First-principles data

Q: What does CHGNet 0.3.0 (machine-learned potential) give for tetragonal HLi₄N (space group I4₁/a, no. 88)?
A: The cell volume per atom is 10 Å3/atom.
When it is measured, the volume is 9.79 Å³/atom (293 K, diffraction).

Q: What does HSE06@PBE give for trigonal B₂NP (space group P3m1, no. 156)?
A: The calculated minimum direct band gap is 1.813 eV.

Task: estimate the DFT (PBE) result for the (100) face of orthorhombic PdPtSn₈ (space group C222, no. 21) (9.8-Å-thick slab).
Answer: work function Φ 4.2 eV

Q: What does DFT (PBEsol) give for a thin (10-10)-oriented layer of Mo₃N₄Ta (about 7 Å thick, with phosphorus in place of the outermost nitrogen)?
A: The density of electronic states g(E) within roughly 0.2 eV on either side of the Fermi level is 0.664 states/eV per atom.

Task: estimate the DFT-LDA result for monoclinic PtSe₄Ta (space group C2/c, no. 15).
Answer: density of electronic states g(E) within roughly 0.4 eV on either side of the Fermi level 0.504 states/eV per atom

Q: What does DFT-LDA give for a neutral Ge vacancy (site 2 of 6) in SnGe6Si (space group P3m1) (32-atom cell)?
A: The calculated gap between the highest occupied and lowest unoccupied levels is 0.000 eV.

Q: What does PBE+D3(BJ) give for the (110) face of B3 AlSb (13.2-Å-thick slab) (remark: doubtful: it includes the strain energy of another functional's geometry)?
A: The surface energy is 0.7 J/m^2.

Task: estimate the DFT (PBEsol) result for the (001) face of gray tin (Sn) (slab thickness 13.1 Å, H-passivated).
Answer: VBM depth below vacuum 4.6 eV

Q: What does rigid-ion Morse (force field) give for the (11-20) face of trigonal Mg₂O₃Zn (space group P-3m1, no. 164) (4.5-Å-thick slab)?
A: The surface energy is 2.0 J/m^2.

Q: What does rev-vdW-DF2 give for a sheet of FeGaCl6 (space group R3) (1 layer) (remark: doubtful: the cells may be in different spin or electronic states, so their differences needn't come from the stated change)?
A: The maximum local spin moment is 3.818 μB.

Task: estimate the DFT (PBE) result for the (100) surface of RbO (space group Immm) (8.3 Å film).
Answer: surface energy 0.4 J/m^2

Q: What does HSE06@PBE give for the (100) face of tetragonal ordered Sn₀.₅Si₀.₅O₂ (space group P-42₁m, no. 113) (6.7-Å-thick slab)?
A: The calculated band gap is 3.7 eV.

Task: estimate the DFT (PBEsol) result for the (110) surface of CdZnTe2 (space group I-42d) (8.9 Å film).
Answer: electron affinity 3.6 eV

Q: What does SCAN give for a sheet of Sb2S3 (space group C2/m) (2 layers)?
A: The VBM depth below vacuum is 6.1 eV.

Q: What does DFT (PBEsol) give for S replacing N (next to 3 Ge) in tetragonal ordered Ge₂.₅Si₀.₅N₄ (space group I-4, no. 82) (doped with 6.25% sulfur)?
A: The cell length a is 6.930 Å, the c lattice constant is 6.728 Å, the mean distance between the dopant and its 3 nearest neighbours is 2.259 Å and the atomic volume change ΔΩ/Ω0 is 4.836 %.

Task: estimate the PW91 result for trigonal Ba₃Nb₂O₉Sr (space group P-3m1, no. 164).
Answer: E_f -3.0 eV atom⁻¹

Task: estimate the DFT-LDA result for a two-dimensional crystal of rhombohedral Bi₂SeTe₂ (space group R-3m, no. 166) (1 monolayer).
Answer: electron affinity 4.7 eV

Q: What does DFT (PBE) give for Se replacing Cl in rocksalt ClK (space group Fm-3m, no. 225) (sublattice concentration 1/16)?
A: The net μ_spin per cell is 1 μB and the maximum local spin moment is 0.933 μB.

Task: estimate the DFT (PBE) result for the (100) face of orthorhombic Se₂Sn₃Te (space group Immm, no. 71) (4.4-Å-thick slab).
Answer: VBM depth below vacuum 4.4 eV

Q: What does DFT (PBE) give for a neutral vacancy on the Sn sublattice (6-fold site) in spinel N₄Sn₃ (space group Fd-3m, no. 227) (28-atom supercell)?
A: The net μ_spin per cell is 4 μB and the maximum local spin moment is 0.475 μB.

Task: estimate the DFT (PBEsol) result for a neutral vacancy on the Pt sublattice (next to 1 Ge, 6 Pt and 3 Si) in monoclinic ordered Pt₂Ge₀.₂₅Si₀.₇₅ (space group P2/m, no. 10) (24-atom supercell).
Answer: density of electronic states g(E) within roughly 0.4 eV on either side of the Fermi level 0.317 states/eV per atom

Task: estimate the SevenNet-0+D3(BJ) (machine-learned potential) result for monoclinic O₃SrTe (space group P2₁/m, no. 11).
Answer: Debye temperature derived from elastic moduli 256.3 K

Q: What does HSE06@PBE give for the (100) surface of ZrO2 (space group P42/nmc) (10.8 Å film)?
A: The calculated minimum direct band gap is 5.435 eV.
In the lab, ZrO2 (tetragonal, P42/nmc) shows a smallest direct gap of 5.87 eV (film, nanostructure, 5 nm layers in Al2O3 nanolaminate, Al2O3 absorption subtracted, optical transmission and reflection).

Task: estimate the SevenNet-0 (machine-learned potential) result for a neutral H interstitial in Ga2Te5 (space group I4/m) (28-atom cell, Te-rich).
Answer: E_f 0.6 eV

Task: estimate the DFT (r2SCAN) result for the (100) face of tetragonal Ni₂Sc₂Sn (space group P4/mbm, no. 127) (3.6-Å-thick slab).
Answer: density of electronic states g(E) within roughly 0.2 eV on either side of the Fermi level 0.693 states/eV per atom

Task: estimate the HSE03 result for the (100) face of orthorhombic As₂In₃N (space group Imm2, no. 44) (6.0-Å-thick slab).
Answer: calculated minimum direct band gap 1.264 eV

Task: estimate the mBJ result for Sr replacing K in buetschliite (C₂CaK₂O₆) (doped with 12.5% strontium).
Answer: calculated widest DOS gap near the Fermi level EF 6.432 eV and calculated gap between the highest occupied and lowest unoccupied levels 0.000 eV

Q: What does DFT (r2SCAN) give for the (100) face of tetragonal Ga₂MgSc₂ (space group P4/mbm, no. 127) (10.8-Å-thick slab)?
A: The surface energy is 1.6 J/m^2.

Task: estimate the rSCAN result for the (10-10) face of wurtzite CSi (slab thickness 13.4 Å, H-passivated).
Answer: electron affinity 2.1 eV

Q: What does DFT (PBE) give for the (11-20) surface of Cd2SSe (space group P3m1) (8.6 Å film)?
A: The electron affinity is 4.3 eV.

Task: estimate the DFT (PBE) result for rhombohedral BaHgO₂ (space group R-3m, no. 166).
Answer: cell length a 4.205 Å, c lattice constant 19.61 Å, density 6.135 g/cm3, avg. NN distance rNN 2.184 Å and minimum distance between any two atoms 1.998 Å
When it is measured, a = 4.099, c = 19.355 Å (powder, diffraction).

Task: estimate the DFT (PBEsol) result for Ga3Al2N5 (space group Cm).
Answer: cell length a 10.44 Å, unit-cell parameter b 3.149 Å, c lattice constant 7.709 Å and interaxial angle β in the conventional cell 119.5 deg